DFT results

r²SCAN+rVV10 gives C14Cs3 [P-3m1, trigonal] a cell volume per atom of 16.0 A^3/atom.
r2SCAN gives BaBiBrI2Sr2 [P4/mmm, tetragonal] a cell volume per atom of 44.7 A^3/atom.
r²SCAN+D4 predicts that rhombohedral Sb2Te3 has a cell volume per atom of 33.1 A^3/atom. As measured, it has a volume of 31.97 Å³/atom (302 K, diffraction).
r2SCAN predicts that La2Nb3Si4 [Pnma, orthorhombic] has a cell volume per atom of 19.8 A^3/atom.
r²SCAN+rVV10 predicts that KGe5P7 [P2/m] has a cell volume per atom of 22.4 A^3/atom.
r2SCAN predicts that HfTa2MoRe4 [I4/mmm] has a cell volume per atom of 16.2 A^3/atom.
r²SCAN+U predicts that FeNaO3 [Imma, orthorhombic] has a cell volume per atom of 10.4 A^3/atom.
r2SCAN gives CuNiO11Te2W4 [I-4m2, tetragonal] a cell volume per atom of 15.8 A^3/atom.